Computed values

According to r²SCAN, tetragonal beryllium silver iodide BeAg2I4 (space group I-42m) has a lattice constant a of 6.520 Å, a lattice constant c of 11.68 Å, a density of 4.899 g/cm³, a mean distance to the nearest neighbour of 2.547 Å and a mean distance from I to its nearest neighbour of 2.430 Å.
According to r²SCAN, triclinic CdAl2SeTe3 (space group P1) has a lattice constant a of 6.130 Å, a lattice constant b of 6.178 Å, a lattice constant c of 7.188 Å, a density of 4.756 g/cm³, a mean distance to the nearest neighbour of 2.549 Å and a mean distance from Al to its 4 nearest neighbours of 2.578 Å.
At the r²SCAN level, tetragonal Mg-Pt-Au compound Mg3Pt2Au (space group P4/mmm) shows a lattice constant a of 3.031 Å, a lattice constant c of 10.52 Å, a density of 11.34 g/cm³, a mean distance to the nearest neighbour of 2.745 Å and a mean distance from Mg to its 12 nearest neighbours of 2.857 Å.
According to r²SCAN, ScInAlN3 (space group P3m1) has a lattice constant a of 3.129 Å, a lattice constant c of 7.645 Å, a density of 5.861 g/cm³, a mean distance to the nearest neighbour of 2.178 Å, a shortest distance from In to its first shell of neighbours of 2.277 Å and a longest distance from In to its first shell of neighbours of 2.311 Å.
At the r²SCAN level, trigonal aluminum tungsten oxide Al2WO6 (space group P-31m) (pressure: 10 GPa) shows a lattice constant a of 4.701 Å, a lattice constant c of 4.224 Å, a density of 6.856 g/cm³, a mean distance to the nearest neighbour of 1.874 Å, a shortest distance from W to its first shell of neighbours of 1.910 Å and a longest distance from W to its first shell of neighbours of 1.910 Å.
According to r²SCAN, W2Ru5Ir (space group Amm2) has a lattice constant a of 4.346 Å, a lattice constant b of 5.477 Å, a lattice constant c of 9.477 Å, a density of 15.68 g/cm³ and a mean distance to the nearest neighbour of 2.681 Å.
According to r²SCAN, Ca4SnP (space group P4/mmm) has a lattice constant a of 5.074 Å, a lattice constant c of 7.192 Å, a density of 2.780 g/cm³, a mean distance to the nearest neighbour of 3.071 Å and a mean distance from Sn to its 8 nearest neighbours of 3.170 Å.
At the HSE06 level, Cs2YbCl4 (space group I4/mmm) (at 3 GPa) shows a lattice constant a of 5.248 Å, a lattice constant c of 16.68 Å, a density of 4.197 g/cm³, a mean distance to the nearest neighbour of 2.825 Å, a shortest distance from Cl to its first shell of neighbours of 2.624 Å and a longest distance from Cl to its first shell of neighbours of 2.708 Å.
According to r²SCAN, monoclinic iridium rhodium silicide IrRh2Si2 (space group C2/m) has a lattice constant a of 6.848 Å, a lattice constant b of 3.959 Å, a lattice constant c of 5.132 Å, a density of 10.84 g/cm³, a mean distance to the nearest neighbour of 2.402 Å and a mean distance from Ir to its 11 nearest neighbours of 2.662 Å.
According to r2SCAN+D3(BJ), black phosphorus (uniaxially strained by -1.5% along [100]) has a lattice constant a of 3.246 Å, a lattice constant b of 10.63 Å, a lattice constant c of 4.487 Å, a density of 2.657 g/cm³, a mean distance to the nearest neighbour of 2.195 Å and a shortest distance from P to its first shell of neighbours of 2.195 Å. When P (orthorhombic black phosphorus, Cmce) is measured, a = 3.313, b = 4.374, c = 10.47 Å (on the paper's own axes). When unstrained P (black, Cmce) is measured, the density is 2.7 g/cm³ (293 K).
At the r²SCAN level, In2AlAs3 (space group P-3m1) shows a lattice constant a of 3.922 Å, a lattice constant c of 9.618 Å, a density of 6.238 g/cm³ and a mean distance to the nearest neighbour of 2.737 Å.
According to r²SCAN, tetragonal cesium magnesium arsenide CsMgAs (space group P4/nmm) has a lattice constant a of 4.635 Å, a lattice constant c of 8.688 Å, a density of 4.131 g/cm³ and a mean distance to the nearest neighbour of 3.040 Å.